At the GGA-PBEsol level, Ca20PbHgSn6As6Se18 in P-31m shows a mean surface energy of the equilibrium morphology of 0.26 J m-2, a surface area fraction of the dominant form on the equilibrium crystal shape of 57 %, a flatness of the Wulff polyhedron of 3.34, an elongation of the equilibrium morphology of 1, a Wulff shape sphericity Ψ of 0.67 and an energy of formation of a 5 nm nanocrystal of -1.419 eV per atom.
According to r²SCAN, monoclinic VW3C2 in #7 has a density of 14.40 g cm⁻³, a formation energy ΔEcp relative to the most competing phases of 77 meV/atom, a cohesive energy of 7.49 eV per atom and a N(EF) of 0.48 per eV per atom.
According to r²SCAN, trigonal Al7Ge33 in #147 has a density of 4.80 g cm⁻³, a formation energy ΔEcp relative to the most competing phases of 53 meV/atom, a cohesive energy of 3.78 eV per atom and a N(EF) of 0.12 per eV per atom.
According to r²SCAN+U+rVV10, triclinic GdTi16Ge15O48 in #1 has a calculated band gap of 0.89 eV.
According to GGA-PBEsol, orthorhombic CaCu2O4 in #68 has a volume of 12.5 A^3/atom.
According to r²SCAN+rVV10, Sc4PbBi3 in Pm-3m has a ΔEf of -0.73 eV per atom.
According to r²SCAN, the (101) surface of triclinic Na8GaAl4HSi6BO26F in #1 has a surface energy σ of 1.04 J m-2.
At the r²SCAN level, tetragonal Nd10SiO4(AsO4)9 in #82 shows a volume of 14.3 A^3/atom.
At the r²SCAN level, orthorhombic CsAlGeO4 in #33 shows a density of 4.04 g cm⁻³, a formation energy ΔEcp relative to the most competing phases of -38 meV/atom and a cohesive energy of 5.24 eV per atom.
At the the RPA on parting layers (on PBEsol's orbitals, with r²SCAN+D4's spacing and relaxation) level, tetragonal VO(PO4) in #85 shows an E_exf (RPA) of 20.1 meV/Å^2.
At the r²SCAN level, the (102) surface of orthorhombic La3GeC in #62 shows a surface energy σ of 0.85 J m-2.
According to r²SCAN, the (103) surface of CoPt2 in I4/mmm has a surface energy σ of 1.81 J m-2.
According to r²SCAN, monoclinic ScTaO4 in #14 has a ΔEf of -3.46 eV per atom.
In the lab, In2Ge2O7 (C2/m) shows a band gap of 4.43 eV. According to HSE, cubic In2Ge2O7 in #227 has a calculated band gap of 3.09 eV.
As measured, C (P63/mmc) has a volume of 8.82 Å³/atom (diffraction). At the r²SCAN+D4 level, graphite (C) in P63/mmc shows a volume of 8.8 A^3/atom.
At the r²SCAN level, Pt3AuSb8 in R-3 shows a ΔEf of -0.40 eV per atom.